- WSO6 [P4mm]: PBE (remark: doubtful) lattice constant c 4.360 Å
- alpha′-CoFe: PBEsol density 8.689 g/cm³, mean distance to the nearest neighbour 2.424 Å, lattice constant a 2.799 Å, mean distance from the Co site to its 8 nearest neighbours 2.424 Å; vs expt.: density = 8.23 g/cm³ (wairauite, calculated from X-ray cell), a = 2.86 Å (wairauite)
- AgCo [Cmmm]: PBE lattice constant a 2.815 Å, lattice constant b 4.524 Å, lattice constant c 4.631 Å, density 9.394 g/cm³, mean distance to the nearest neighbour 2.664 Å, shortest distance from Ag to another atom 2.664 Å
- Ba2HfPbO6 [P4/mmm], +2% biaxial strain in the (001) plane: PET-MAD-S 1.6+D3(BJ) (machine-learned potential) (remark: without LO-TO splitting) highest zone-center phonon 733 cm⁻¹
- W7Ta [P2/m]: LDA (remark: doubtful: it includes the strain energy of another functional's geometry) formation energy 0.0 eV per atom
- Pb4Pt [P4/nbm], at 4.5 GPa: PBE (remark: doubtful: the k-mesh, or the interpolation on it, may be too coarse) density of states within about 0.2 eV of the Fermi level 0.470 states/eV per atom
- Al11NiTa4 [C222]: PBE (remark: doubtful: it includes the strain energy of another functional's geometry) formation energy -0.3 eV per atom
- W2Ti [I4/mmm]: PBE density of states within about 0.2 eV of the Fermi level 0.942 states/eV per atom, mean Fermi velocity 4.437 10⁵ m/s
- Li4SrCTe [R3m], at 3 GPa: PBE calculated band gap 0.0 eV
- TiMg2GeO6 [R3]: PBEsol hole mass (harmonic mean over directions) 1.541 m_e
- Co2Ta9S6 [P-62m], -1.5% biaxial strain in the (0001) plane: PBE strain normal to the (0001) plane 1.386 %
- Ga4C [R-3m], +1% biaxial strain in the (0001) plane, other dimensions held: MACE-MPA-0 (machine-learned potential) energy relative to the unstrained cell 0.893 meV/atom, mean in-plane stress, positive in tension 0.722 GPa
- Pb3Si5 [Pmm2], -1% biaxial strain in the (001) plane: PBE density of states within about 0.2 eV of the Fermi level 0.274 states/eV per atom, mean in-plane stress, positive in tension -0.584 GPa
- AgHf2 [I4/mmm]: PBE (remark: without LO-TO splitting) highest zone-center phonon 156 cm⁻¹
- NiRuSi2 [P21]: LDA (remark: without LO-TO splitting) highest zone-center phonon 446 cm⁻¹
- Sb3N5 [Cmcm], -1.2% uniaxial strain along [001]: PBEsol longest distance from N to its first shell of neighbours 2.270 Å, mean transverse strain 0.317 %
- GeBi2SeTe3 [Imm2]: PBEsol formation energy -0.1 eV per atom
- fluorite-type silica [Fm-3m]: PBEsol (remark: without LO-TO splitting) highest zone-center phonon 608 cm⁻¹; vs expt.: SiO2 (P42/mnm): highest zone-centre phonon = 966.2 cm⁻¹ (Raman)
- gallium niobate (GaNbO4) [C2/m], +0.75% biaxial strain in the (010) plane: PBEsol longest distance from O to its first shell of neighbours 2.195 Å, strain normal to the (010) plane -0.597 %
- CoFeB2 [Pmc21], +0.8% uniaxial strain along [001]: PBE density of states within about 0.2 eV of the Fermi level 0.545 states/eV per atom, spin polarisation near the Fermi level -60.07 %, largest spin moment on one atom 1.158 μB, energy relative to the unstrained cell 0.340 meV/atom, uniaxial stress, positive in tension 1.878 GPa
- CuPtTi2 [P4/mmm]: LDA (remark: doubtful: it includes the strain energy of another functional's geometry) formation energy -0.4 eV per atom
- MnSr2O4 [I4/mmm]: LDA (remark: doubtful) electron effective mass 0.40 electron masses
- SnHfS2Se2 [P3m1]: PBE+D3(BJ) lowest optical phonon at the zone centre (negative if imaginary) 21.10 cm⁻¹
- chromium tantalate (CrTaO4) [Cmmm], on the lattice of CrVO4: PBEsol mean distance to the nearest neighbour 1.874 Å, mean distance from the Ta site to its 6 nearest neighbours 1.936 Å